[HSE06 with r2SCAN's spin-orbit shift] Mo0.75W0.25Se2 on WS2: calculated energy gap of WS2 = 2.04 eV, calculated energy gap of Mo0.75W0.25Se2 = 1.78 eV
[r²SCAN] Hf3P (space group I-4), (112) surface plane: γ_surf = 2.09 J/m²
[r2SCAN+rVV10] Fm-3m NaCl(100) on F-43m CdS(100): work of separation = 0.305 J/m², closest atomic contact across the interface = 2.75 Å, potential step due to the interface dipole = -0.424 eV
[r²SCAN] ZnIn2SnN4 (space group Pmn21): enthalpy of formation = -0.09 eV per atom
[r²SCAN] Ni3Al (space group I4/mmm) (remark: the magnetic order is undecided): largest site-resolved magnetic moment = 0.40 μ_B, saturation magnetic polarisation J_s = 0.21 T, magnitude of the spin polarisation P at the Fermi energy = 71 %, energy advantage of parallel spin alignment over the best alternative arrangement = 3 meV per magnetic atom [measured: Ni3Al (Pm-3m): saturation moment per atom = 0.0563 μB (magnetization measurement); Ni3Al (cubic Cu3Au type (L1_2), Pm-3m): ordered moment = 0.075 μB (for Ni, magnetisation)]
[r2SCAN+rVV10 with HSE06 band edges] Zn2SnO4(010) [Imma] [spinel (110)]/Te(10-10) [P3_121] heterojunction: hole barrier from Zn2SnO4 into Te = -2.37 eV, electron barrier from Te into Zn2SnO4 = 0.0339 eV
[r2SCAN+rVV10] K(110) [Im-3m] on NiSb(10-10) [P6_3/mmc]: work of separation = 1.23 J/m², closest atomic contact across the interface = 3.20 Å, contact potential difference = -2.33 eV
[r2SCAN+rVV10 with HSE06 band edges] Fm-3m NdSb(100) on P42/mnm ZnSb2O6(100) (remark: this method failed a lab check: a barrier's change between two metals on one substrate; 4f levels left out): E_c − E_F at the interface = -0.237 eV, E_F − E_v at the interface = 3.05 eV
[r2SCAN+rVV10 with HSE06 band edges] CsF(100) [Fm-3m]/Na3AgO2(110) [Ibam] heterojunction: hole barrier from CsF into Na3AgO2 = -4.77 eV, electron barrier from Na3AgO2 into CsF = 0.277 eV
[r2SCAN+rVV10] KF(100) [Fm-3m] on CuInSe2(103) [I-42d]: work of separation = 0.264 J/m², closest atomic contact across the interface = 2.10 Å, potential step due to the interface dipole = -1.36 eV
[HSE06 + spin-orbit coupling] ZnO/MgZnO (Mg content 37.5%) heterostructure, pseudomorphic on ZnO(0001) (remark: this method failed a lab check: barrier for holes): hole barrier from ZnO into Mg0.375Zn0.625O = 0.360 eV
[r²SCAN] Zr6Ni20P13 (space group P-6): volumetric mass density = 7.31 g/cm3, energy relative to the most stable decomposition products = -36 meV per atom, crystal binding energy relative to isolated atoms = 5.33 eV per atom, N(E_F) = 0.46 per eV per atom
[r2SCAN+rVV10] BaSnO3(100) [Pm-3m] on CaS(100) [Fm-3m]: work of separation = 1.88 J/m², closest atomic contact across the interface = 2.50 Å, potential step due to the interface dipole = -0.350 eV
[r2SCAN+rVV10 with HSE06 band edges] Fm-3m LiCl(100) on Pnma CsPbBr3(010): hole barrier from LiCl into CsPbBr3 = -2.13 eV, electron barrier from CsPbBr3 into LiCl = 4.10 eV
[a dielectric-dependent hybrid + spin-orbit coupling] β-Al0.5In0.5GaO3/β-Al1.5In0.25Ga0.25O3 heterostructure, pseudomorphic on β-Ga2O3(001): electron barrier from β-Al0.5In0.5GaO3 into β-Al1.5In0.25Ga0.25O3 = 0.899 eV, calculated energy gap of β-Al0.5In0.5GaO3 = 4.81 eV, calculated energy gap of β-Al1.5In0.25Ga0.25O3 = 6.21 eV
[r2SCAN+rVV10] 1L-PtTeS/1L-Mo0.25W0.75S2: interface binding energy = 16.6 meV/Å², interlayer spacing = 3.31 Å, interface dipole barrier = 0.136 eV